Calculated properties

| Compound | Space group | System | Functional | Remark | Result | experiment |
|---|---|---|---|---|---|---|
| Ni3Se4 | Fd-3m | +1.5% biaxial strain in the (001) plane | DFT (PBEsol) | - | DOS near EF (about ±0.4 eV) 0.638 states/eV per atom; energy relative to the unstrained structure 3.842 meV/atom; average in-plane stress (tensile positive) 2.259 GPa | - |
| SrTa2O6 | C2/m | - | hybrid DFT (HSE06) | - | cell parameter a 10.02 angstrom; b-axis length 3.865 angstrom; c 7.585 angstrom; mass per unit volume 6.814 g/cm3; mean NN distance 1.946 angstrom; ∠(a, c) of the conventional cell 115.1 deg | - |
| TiPtS4 | P-3m1 | - | HSE06+D3 | - | computed direct gap Eg,dir 1.226 eV | - |
| tetragonal Hf2CrAg | P4/mmm | - | DFT (PBEsol) | - | enthalpy of formation 0.00 eV/atom | - |
| Fe2CoPd3Ni2 | R3m | at 3 GPa | DFT (PBEsol) | - | computed electronic band gap 0.00 eV | - |
| rhombohedral SrPd4O8 | R-3m | - | DFT (r2SCAN) | - | volume 15.1 A^3/atom | - |
| K2NiF4-type Rb2MnF4 | - | - | DFT (r2SCAN) | - | volume 17.7 A^3/atom | - |
| Ti3AsO2 | P-3m1 | - | hybrid DFT (HSE06) | - | volume 11.7 A^3/atom | - |
| cubic ZrRuFeGe | F-43m | - | DFT (r2SCAN) | - | incompressibility 211 GPa | - |
| Cu5Ge | C2/m | - | DFT (PBEsol) | - | volume 12.0 A^3/atom | - |
| hexagonal TiIrGe | P-62m | - | DFT (PBEsol) | - | enthalpy of formation -0.74 eV/atom | - |
| YNi2P2 | P4/nmm | - | SevenNet-l3i5 (machine-learned potential) | - | volume 14.2 A^3/atom | - |
| monoclinic Ga2Al4P3As3 | Pm | (001) biaxial strain, ε = -1% | DFT (PBEsol) | - | volume 21.2 A^3/atom | - |
| YSi2 | P6/mmm | - | DFT (PBEsol) | - | DOS near EF (about ±0.2 eV) 0.579 states/eV per atom; mean carrier speed at the Fermi energy 6.967 10⁵ m/s | - |
| UPb2 | Cmmm | - | r2SCAN+SOC | - | net spin moment 0.94 Bohr magnetons per atom | - |
| monoclinic Ba2SrSn3O9 | C2/m | at the lattice parameters of Ba2SrTi3O9 | DFT (r2SCAN) | - | computed direct gap Eg,dir 3.540 eV | - |
| tetragonal LaScAl2O6 | P4/mmm | at 9 GPa | DFT (r2SCAN) | - | volume 9.8 A^3/atom | - |
| rhombohedral Pb4GeS2Se3 | R-3m | - | DFT (PBEsol) | - | incompressibility 58 GPa | - |
| rhombohedral LaAlB2O6 | R-3 | - | hybrid DFT (HSE06) | doubtful: it includes the strain energy of another functional's geometry | enthalpy of formation -3.07 eV/atom | - |
| triclinic AgAlHBr3 | P1 | - | DD-r2SCANH | - | computed electronic band gap 6.66 eV | - |
| cubic VMnFeSn | F-43m | - | MACE-MPA-0 (machine-learned potential) | - | lowest ω_opt(Γ) (< 0 if imaginary) 171.3 cm^-1 | - |
| BaPbSn2O6 | Amm2 | +1% biaxial strain in the (001) plane | HSE06@PBE | - | computed direct gap Eg,dir 2.674 eV | - |
| monoclinic BaSr2MgTe4 | P2/m | - | MACE-MPA-0 (machine-learned potential) | - | isotropic shear modulus μ (Hill approximation) 18.01 GPa; E_VRH 46.07 GPa; Poisson's ratio (Hill) 0.279; polycrystalline P-wave velocity 3.505 km s⁻¹; polycrystalline transverse sound velocity 1.940 km s⁻¹; θD^el 193.6 K | - |
| cubic La3Tl | Pm-3m | - | DFT (PBEsol) | - | computed electronic band gap 0.00 eV | band gap = 0 eV (L1_2, AuCu3 type, a metal, no gap) |
| tetragonal Co2ZnGa | I4/mmm | - | DFT (PBEsol) | - | net spin moment 0.00 Bohr magnetons per atom | - |
| rhombohedral Rh3Sn4 | R-3m | - | DFT (PBEsol) | - | enthalpy of formation -0.38 eV/atom | - |
| triclinic C24H56BiI9N4 | P-1 | - | hybrid DFT (HSE06) | - | computed electronic band gap 2.80 eV | optical gap = 1.58 eV (absorption onset) |
| monoclinic Mg5HgO6 | C2/m | - | MACE-MPA-0 (machine-learned potential) | - | volume 10.5 A^3/atom | - |
| triclinic Li4MnVP3O12 | P1 | - | DFT (PBEsol) | - | net spin moment 0.33 Bohr magnetons per atom | - |
| AgAlTe2 | I-42d | - | hybrid DFT (HSE06) | - | computed electronic band gap 2.07 eV | band gap = 2.27 eV (300 K, room-temperature measurement quoted from Tell et al.) |
| TiSn3SSe7 | P3m1 | +1.5% biaxial strain in the (0001) plane, other dimensions held | rVV10 | - | energy relative to the unstrained structure 4.430 meV/atom; average in-plane stress (tensile positive) 1.789 GPa | - |
| tetragonal Cd4SnO5 | I4 | - | hybrid DFT (HSE06) | - | computed direct gap Eg,dir 2.568 eV | - |